Simulation summary

DFT (r2SCAN) predicts that ThCu$_2$P$_2$ [P$\bar{3}$m1] (remark: without LO-TO splitting) has an ω$_{max}$(Γ) of 336 cm^-1.

DFT (r2SCAN) predicts that KMg$_2$Cd$_2$As$_3$ [P$\bar{4}$m2] (remark: without LO-TO splitting) has an ω$_{max}$(Γ) of 269 cm^-1.

As measured, LaCl3 (P63/m) has a highest zone-centre phonon of 217 cm⁻¹ (Raman scattering). r2SCAN+rVV10 predicts that LaCl$_3$ (lanthanum trichloride) [Pm$\bar{3}$m] (remark: without LO-TO splitting) has an ω$_{max}$(Γ) of 264 cm^-1.

DFT (r2SCAN) predicts that PbB$_2$O$_3$F$_2$ [P31m] (remark: without LO-TO splitting) has an ω$_{max}$(Γ) of 1007 cm^-1.

r2SCAN+rVV10 predicts that YB$_3$O$_6$ (yttrium metaborate) [Pbcn] (remark: without LO-TO splitting) has an ω$_{max}$(Γ) of 1560 cm^-1.

r2SCAN+rVV10 predicts that KCaBi [P4/nmm] (remark: without LO-TO splitting) has an ω$_{max}$(Γ) of 198 cm^-1.

When KAsF6 (R-3) is measured, the highest zone-centre phonon is 703 cm⁻¹ (powder, infrared absorption). DFT (r2SCAN) gives rhombohedral potassium hexafluoroarsenate(V) [R$\bar{3}$] (remark: without LO-TO splitting) an ω$_{max}$(Γ) of 685 cm^-1.

When TiS3 (P21/m) is measured, the highest zone-centre phonon is 562 cm⁻¹ (298 K, Ag mode, Raman). DFT (r2SCAN) predicts that TiS$_3$ (titanium trisulphide) [P2$_1$/m] (remark: without LO-TO splitting) has an ω$_{max}$(Γ) of 573 cm^-1.

r2SCAN+rVV10 gives SiB2O5 [C2] (remark: without LO-TO splitting) an ω$_{max}$(Γ) of 1430 cm^-1.

r2SCAN+rVV10 gives Na$_3$VO$_4$ (trisodium orthovanadate) [Pmn2$_1$] (remark: without LO-TO splitting) an ω$_{max}$(Γ) of 848 cm^-1.

Experimentally, Li2CO3 (C2/c) has a highest zone-centre phonon of 1468 cm⁻¹ (powder, ATR infrared spectroscopy). DFT (r2SCAN) predicts that Li$_2$CO$_3$ (dilithium carbonate) [Cmc2$_1$] (remark: without LO-TO splitting) has an ω$_{max}$(Γ) of 1496 cm^-1.

In experiments on Mg2SiO4 (Pnma), the highest zone-centre phonon is 987 cm⁻¹ (single crystal, infrared reflectivity). hybrid DFT (HSE06) predicts that forsterite (dimagnesium silicate) (remark: without LO-TO splitting) has an ω$_{max}$(Γ) of 990 cm^-1.

DFT (r2SCAN) gives Cs$_2$BiReO$_6$ [C2/c] (remark: without LO-TO splitting) an ω$_{max}$(Γ) of 994 cm^-1.

r2SCAN+D4 predicts that LaBiO$_2$Br$_2$ [P2$_1$/m] (remark: without LO-TO splitting) has an ω$_{max}$(Γ) of 479 cm^-1.

r2SCAN+rVV10 predicts that CaPb$_2$Cl$_6$ [P$\bar{6}$2m] (remark: without LO-TO splitting) has an ω$_{max}$(Γ) of 255 cm^-1.

DFT (r2SCAN) predicts that thortveitite-type dicalcium diarsenate (remark: without LO-TO splitting) has an ω$_{max}$(Γ) of 933 cm^-1.

DFT (r2SCAN) predicts that KLi$_2$NbS$_4$ [I$\bar{4}$2m] (remark: without LO-TO splitting) has an ω$_{max}$(Γ) of 428 cm^-1.

DFT (r2SCAN) gives alpha-lithium aluminium oxide [R$\bar{3}$m] (remark: without LO-TO splitting) an ω$_{max}$(Γ) of 733 cm^-1.

DFT (r2SCAN) gives PtSi$_2$As$_2$ [Pmmn] (remark: without LO-TO splitting) an ω$_{max}$(Γ) of 485 cm^-1.

hybrid DFT (HSE06) gives K2TiSi3O9 [P63/m] (remark: without LO-TO splitting) an ω$_{max}$(Γ) of 1178 cm^-1.

DFT (r2SCAN) gives Tc5ZnGa3Si6 [C2] (remark: without LO-TO splitting) an ω$_{max}$(Γ) of 443 cm^-1.

r2SCAN+rVV10 gives KGe3P3 [Pmc21] (remark: without LO-TO splitting) an ω$_{max}$(Γ) of 400 cm^-1.

DFT (r2SCAN) gives AlBO3 [Imm2] (remark: without LO-TO splitting) an ω$_{max}$(Γ) of 1522 cm^-1.

DFT (r2SCAN) gives La$_2$O$_2$(SO$_4$) (lanthanum oxysulphate) [C2/c] (remark: without LO-TO splitting) an ω$_{max}$(Γ) of 1147 cm^-1.